{"compound": "Cd3 S5 Se3 Zn5", "space_group": "Cm", "system": "neutral Zn vacancy (VZn) (site 4 of 5), 32-atom supercell, referenced to the pure elements", "method": "DFT-PBEsol", "formation energy [eV]": 3.80}
{"compound": "Cu3Nb2O8", "space_group": "P-1", "method": "HSE12s", "remark": "not the ground state", "calculated widest gap near the Fermi level [eV]": 4.121, "calculated gap between filled and empty levels [eV]": 4.121, "largest spin moment on one atom [μB]": 0.829, "expt.": "ordered moment = 0.69 μB (triclinic, polar helicoidal magnetic phase, powder, for Cu, 1.6 K); Cu3Nb2O8 (P-1): band gap = 2.5 eV (film, 145 nm, 295 K, UV-vis absorption edge)"}
{"compound": "Bi1 P1 Sr2 Zn1", "space_group": "P21/m", "method": "SevenNet-0+D3(BJ) (machine-learned potential)", "shear modulus (Hill average) [GPa]": 13.41, "Young's modulus (Hill average) [GPa]": 35.25, "Poisson's ratio (Hill average)": 0.314, "longitudinal speed of sound in a polycrystal [km/s]": 3.063, "transverse speed of sound in a polycrystal [km/s]": 1.595, "elastic Debye temperature [K]": 170.5}
{"compound": "Re2 S1 Se3", "space_group": "P-1", "system": "P dopant on a Se site (PSe) (site 2 of 3), 1/18 substitution", "method": "HSE06+D3(BJ)", "calculated widest gap near the Fermi level [eV]": 0.959, "calculated gap between filled and empty levels [eV]": 0.959, "net spin moment of the cell [μB]": 1, "largest spin moment on one atom [μB]": 0.394}
{"compound": "Al3 Ga2 In2 Sb7", "space_group": "Imm2", "system": "Cd dopant on an Al site (CdAl) (site 1 of 2), 1/6 substitution", "method": "DFT-PBEsol", "substitution energy [eV]": 0.59}
{"compound": "In3Sb2", "space_group": "P-3m1", "system": "(10-10) surface, 8.5 Å film", "method": "DFT-r2SCAN", "remark": "doubtful", "work function [eV]": 4.40}
{"compound": "Nb5 Ta1 W2 (100) surface", "space_group": "I4/mmm", "system": "11.4 Å slab", "method": "WC", "density of states within about 0.2 eV of the Fermi level [states/eV per atom]": 1.046}
{"compound": "Ag1 B2 Ba1 S6 Sr1", "space_group": "Cm", "method": "PET-OMAD-S (machine-learned potential)", "elastic Debye temperature [K]": 217.4}
{"compound": "Al4 Ni2 Ti1 Zn1", "space_group": "C2/m", "system": "W dopant on a Ti site (WTi), 1/4 substitution", "method": "optB88-vdW", "density of states within about 0.4 eV of the Fermi level [states/eV per atom]": 0.344}
{"compound": "TaNO", "space_group": "I41md", "system": "neutral O vacancy, 30-atom cell", "method": "DFT-HSE06", "calculated widest gap near the Fermi level [eV]": 1.917, "calculated gap between filled and empty levels [eV]": 0.734, "expt.": "undoped TaNO (P21/c): band gap = 2.5 eV (approximate value)"}
{"compound": "F6 K1 Mn1 V1 (11-20) surface", "space_group": "P312", "system": "10.9 Å slab", "method": "WC", "remark": "doubtful: it includes the strain energy of another functional's geometry", "surface energy [J/m²]": 0.53}
{"compound": "LiO (lithium peroxide)", "space_group": "P42/mnm", "system": "neutral O vacancy (VO), supercell of 32 atoms, under lithium-rich conditions", "method": "r2SCAN+D3(BJ)", "formation energy [eV]": -2.37}
{"compound": "Sn2InSbTe5", "space_group": "Cmc21", "system": "sheet, 1 layer", "method": "r2SCAN+rVV10", "electron affinity [eV]": 4.06}
{"compound": "Ga1 La2 Te1", "space_group": "Cmcm", "system": "Cd dopant on a Ga site (CdGa), 1/8 substitution", "method": "MS-PBEl", "remark": "doubtful: it includes the strain energy of another functional's geometry", "substitution energy [eV]": 0.73}
{"compound": "Cu2GeSe3 (copper germanium selenide)", "space_group": "P31m", "system": "Al dopant on a Ge site (AlGe), 1/6 substitution", "method": "DFT-r2SCAN", "substitution energy [eV]": -2.31}
{"compound": "Co5 Cu2 (11-20) surface", "space_group": "R-3m", "system": "4.9 Å slab", "method": "DFT-r2SCAN", "magnetic moment [μB per atom]": 1.36}
{"compound": "Cl5 Nb1 Rb2 Se1", "space_group": "I4mm", "system": "Mo dopant on a Nb site (MoNb), 1/4 substitution", "method": "DFT-r2SCAN", "calculated widest gap near the Fermi level [eV]": 1.100, "calculated gap between filled and empty levels [eV]": 1.100}
{"compound": "Co1 Si1 Ti1", "space_group": "P-62m", "system": "Hf dopant on a Ti site (HfTi), 1/9 substitution", "method": "r2SCAN+SOC", "remark": "doubtful: the average over energy may be far from the value at the Fermi level itself, and can even change the other way", "density of states within about 0.4 eV of the Fermi level [states/eV per atom]": 0.623}
{"compound": "beta1-Cu3Al", "space_group": "Fm-3m", "system": "Mo substituting for Al, 1 in 8", "method": "PET-OMat-S (machine-learned potential)", "substitution energy [eV]": 2.65}
{"compound": "CuC2N3 (copper(I) dicyanamide)", "space_group": "Cmcm", "method": "r2SCAN+D3(BJ)", "lattice constant a [Å]": 3.392, "lattice constant b [Å]": 5.816, "lattice constant c [Å]": 15.62, "expt.": "a = 3.563, b = 6.111, c = 15.259 Å (293 K, powder X-ray diffraction, on the paper's own axes)"}
{"compound": "Ni2 Pt1 Sc3 (101) surface", "space_group": "P4/mmm", "system": "12.0 Å slab", "method": "BEEF-vdW", "remark": "doubtful: it includes the strain energy of another functional's geometry", "surface energy [J/m²]": 1.74}
{"compound": "La3AlS6", "space_group": "R3", "method": "OFR2", "volume [Å³ per atom]": 24.8}
{"compound": "B1 Cu2 Pd6", "space_group": "Fm-3m", "system": "Ni dopant on a Pd site (NiPd), 1/24 substitution", "method": "r2SCAN+rVV10", "substitution energy [eV]": 0.53}
{"compound": "B1 Co1 Mg1 (101) surface", "space_group": "P4/nmm", "system": "11.9 Å slab", "method": "DFT-r2SCAN", "density of states within about 0.2 eV of the Fermi level [states/eV per atom]": 0.392}
{"compound": "C2 In1 Nb4 P1 (11-20) surface", "space_group": "P-6m2", "system": "8.0 Å slab", "method": "TM", "remark": "doubtful: it includes the strain energy of another functional's geometry", "surface energy [J/m²]": 2.75}
{"compound": "Co1 Nb6 Rh1", "space_group": "Pm-3", "method": "DFT-PBEsol", "bulk modulus [GPa]": 213}
{"compound": "Ga6Al2P3As5", "space_group": "Pm", "system": "neutral As-on-Al antisite (site 2 of 2), 32-atom cell", "method": "DFT-HSE06", "calculated widest gap near the Fermi level [eV]": 0.336, "calculated gap between filled and empty levels [eV]": 0.336}
{"compound": "InCu3O2", "space_group": "Cmce", "system": "(010) surface, 11.0 Å film", "method": "HISS", "electron affinity [eV]": 4.27}
{"compound": "Mg1 Ni4 Sc1", "space_group": "F-43m", "system": "Zn dopant on a Ni site (ZnNi), 1/16 substitution", "method": "vdW-DF-C09", "density of states within about 0.4 eV of the Fermi level [states/eV per atom]": 0.782}
{"compound": "Co2 Cu2 Ni1 (110) surface", "space_group": "I4mm", "system": "6.9 Å slab", "method": "DFT-PBEsol", "density of states within about 0.2 eV of the Fermi level [states/eV per atom]": 1.100, "spin polarisation near the Fermi level [%]": -69.32, "largest spin moment on one atom [μB]": 1.860}
{"compound": "La3 Mg3 Pd1 Pt2", "space_group": "P-62m", "method": "PET-MAD-S 1.6 (machine-learned potential)", "elastic constant C44 [GPa]": 32.22, "Poisson's ratio (Hill average)": 0.324, "longitudinal speed of sound in a polycrystal [km/s]": 3.499, "transverse speed of sound in a polycrystal [km/s]": 1.788, "elastic Debye temperature [K]": 207.4}
{"compound": "Cs4Cl3Br", "space_group": "I4/mmm", "system": "(100) surface, 3.5 Å film", "method": "DFT-HSE06", "ionization energy [eV]": 6.22}